YPtP (space group P6̄m2) | DFT-LDA | volume per atom 18.2 Å^3/atom
B3AlAsSb3 (space group P3m1) | mBEEF | volume per atom 19.3 Å^3/atom
face-centered cubic Ir, -1.6% (111) biaxial strain | MEAM (force field) | volume per atom 13.8 Å^3/atom; vs experiment: unstrained Ir (Fm-3m): volume 14.15 Å³/atom (diffraction)
NiSi₂ (space group Cmce) | DFT (PBEsol) | volume per atom 12.6 Å^3/atom; vs experiment: NiSi2 (Fm-3m): volume 13.17 Å³/atom (diffraction)
Zr3Mo (space group Immm) | PET-MAD-S 1.6 (machine-learned potential) | volume per atom 21.2 Å^3/atom
Mg₄SnSiO₈ (space group F4̄3m) | PET-OMAD-S (machine-learned potential) | volume per atom 10.4 Å^3/atom
TaNb₃AsBi₃ (space group Pmm2), +2.4% uniaxial deformation along [010] | r2SCAN meta-GGA | volume per atom 21.8 Å^3/atom
ScAgAl (space group Amm2) | r2SCAN+rVV10 | volume per atom 18.6 Å^3/atom
Mg₂Au₄Se₃S₅ (space group P1) | r2SCAN meta-GGA | volume per atom 20.6 Å^3/atom
Ti₈PbGe₃ (space group Imm2) | r2SCAN+SOC | volume per atom 16.4 Å^3/atom
SrCaHf2O6 (space group Imm2) | DFT (PBEsol) | volume per atom 13.1 Å^3/atom
Cs₂KMoCl₆ (space group Fm3̄m) | r2SCAN meta-GGA | volume per atom 31.8 Å^3/atom
MgLa₃O (space group Pm3̄m) | HSE06 hybrid DFT | volume per atom 27.0 Å^3/atom
MgHfZnGa (space group Pmmm) | AM05 | volume per atom 17.1 Å^3/atom
Ti₄GaSn (space group P6̄m2), -4.5% (112̄0) biaxial strain | r2SCAN meta-GGA | volume per atom 16.1 Å^3/atom
SrCa₃Zn₂ (space group P4mm) | DFT (PBEsol) | volume per atom 30.5 Å^3/atom